Calculated properties

At the DFT (PBEsol) level, the Cd$_{5}$S$_{3}$Se$_{2}$ (100) surface in Imm2, #44 (film thickness 8.4 Å) shows a surface energy of 0.38 J/m2.
According to HSE12s, a neutral Pd-on-Se antisite in Pd2Se3 in R-3c (30-atom cell) has a density of states within about 0.4 eV of the Fermi level of 0.411 states/eV per atom.
At the HSE06+D3(BJ) level, a P dopant on a Se site (site 4 of 4) in HfZr$_{2}$TaSe$_{8}$ in C2/m, #12 (site fraction 1/16) (remark: doubtful: it includes the strain energy of another functional's geometry) shows a substitution energy of 1.91 eV.
At the vdW-DF2 level, a Ti dopant on a W site in HfTaW$_{2}$Si$_{2}$ in Fmm2, #42 (x_Ti = 25%) shows a density of states within about 0.4 eV of the Fermi level of 0.661 states/eV per atom.
At the vdW-DF level, neutral C in an interstitial position in LaIrCoP$_{2}$ in I$\bar{4}$m2, #119 (25-atom supercell, elemental reference states) (remark: doubtful: it includes the strain energy of another functional's geometry) shows a defect formation energy of 0.89 eV.
At the HSE06 hybrid DFT level, the (010) surface of Ag2CuAl2 in Imm2 (3.8 Å film) (remark: doubtful: it includes the strain energy of another functional's geometry) shows a surface energy of 1.14 J/m2.
At the rVV10 level, CoSeBr in C2/m, #12 (remark: doubtful) shows a mean electron mass of 0.47 m_e.
At the MACE-MPA-0+D3(BJ) (machine-learned potential) level, As$_{2}$O$_{3}$ in P2$_{1}$, #4 shows an energy of formation of -1.35 eV/atom. Experimentally, As2O3 (P21/c) has a formation enthalpy of -654.7 kJ/mol (298.15 K, critical compilation of thermochemical measurements).
According to HSE06 hybrid DFT, Hg$_{8}$N$_{4}$ICl$_{3}$ in P$\bar{3}$m1, #164 has a density of 7.256 g/cm³, a mean distance to the nearest neighbour of 2.383 Å, a lattice constant a of 6.707 Å, a lattice constant c of 11.13 Å, a mean distance from Cl to its 6 nearest neighbours of 3.377 Å and a mean distance from I to its 6 nearest neighbours of 3.353 Å.
At the r2SCAN+SOC level, a neutral Hf vacancy defect in a sheet of Hf$_{2}$ZrTiTe$_{8}$ (calculated in a cell of 36 atoms) shows a work function of 5.35 eV.
According to N12, CsAu$_{2}$As in Cmcm, #63 has a volume of 34.0 Å³/atom.
At the HISS level, neutral O in an interstitial position in VIr$_{7}$ in Fm$\bar{3}$m, #225 (calculated in a cell of 32 atoms) shows a density of states within about 0.4 eV of the Fermi level of 0.514 states/eV per atom.
According to DFT (PBEsol), a neutral Ti antisite on the Zr site in a sheet of Zr$_{2}$TiSe$_{6}$ (calculated in a cell of 36 atoms) has a work function of 5.33 eV.
According to DFT (PBEsol), a Zn dopant on a Cu site (next to 7 Al and 7 Cu) in Cu$_{4}$Al$_{3}$ in R$\bar{3}$, #148 (x_Zn = 12.5%) has a density of states within about 0.4 eV of the Fermi level of 0.276 states/eV per atom.
At the r2SCAN meta-GGA level, the InB$_{4}$Sb$_{5}$ (100) surface in Imm2, #44 (film thickness 7.5 Å) shows an electron affinity of 4.38 eV.
According to DFT-LDA, a neutral Se-on-S antisite (site 3 of 3) in Pb8S7Se in Cmmm (32-atom cell) has a theoretical gap between filled and empty levels of 0.055 eV.